crystal & space group & case & functional & result & lab value \\
\hline
carborundum & P3m1 & under 3 GPa pressure & PET-MAD-S 1.6 (machine-learned potential) & V/N 10 A^3/atom & SiC (R3m) at ambient pressure: volume 10.35 Å³/atom (diffraction) \\
ordered Sn₀.₂Si₀.₈C & P3m1 & - & PBE+D3(BJ) & computed minimum direct band gap 2.195 eV & - \\
Al1 Mo1 Ru2 & Fm-3m & - & SevenNet-l3i5 (machine-learned potential) & G_H 63.54 GPa; Young's modulus (Voigt–Reuss–Hill average) 175.9 GPa; elastic stiffness coefficient c11 306.8 GPa; elastic stiffness coefficient c12 226.6 GPa; elastic stiffness coefficient c44 86.50 GPa; Voigt-Reuss-Hill Poisson ratio ν_VRH 0.384 & - \\
As2 In5 N1 P2 & R3m & - & MACE-MPA-0 (machine-learned potential) & wavenumber of the lowest-lying optical phonon at the Brillouin zone centre (negative if imaginary) 31.36 cm-1 & - \\
diantimony tritelluride & R-3m & -1.5% biaxial strain parallel to (0001) & PBE+D3(BJ) & wavenumber of the lowest-lying optical phonon at the Brillouin zone centre (negative if imaginary) 51.68 cm-1 & - \\
Pd2 Pt1 & P-3m1 & - & DFT-PBEsol & computed band gap E_g 0.0 eV & - \\
hexagonal tungstia & P6/mmm & - & DFT-r2SCAN & G_H 121.9 GPa; Young's modulus (Voigt–Reuss–Hill average) 302.6 GPa; elastic stiffness coefficient c11 405.2 GPa; elastic stiffness coefficient c12 96.66 GPa; elastic stiffness coefficient c13 38.03 GPa; elastic stiffness coefficient c33 609.3 GPa & - \\
ordered Mg₀.₅Cd₀.₅PbO₂ & P4mm & under 6 GPa pressure & rev-vdW-DF2 & a-axis lattice constant 4.077 Å; unit-cell edge length c 7.296 Å; volumetric mass density 8.423 g/cm3; average nearest-neighbour interatomic distance 2.178 Å; smallest first-neighbour distance of cadmium 2.167 Å; distance from Cd to its farthest first-shell neighbor 2.167 Å & - \\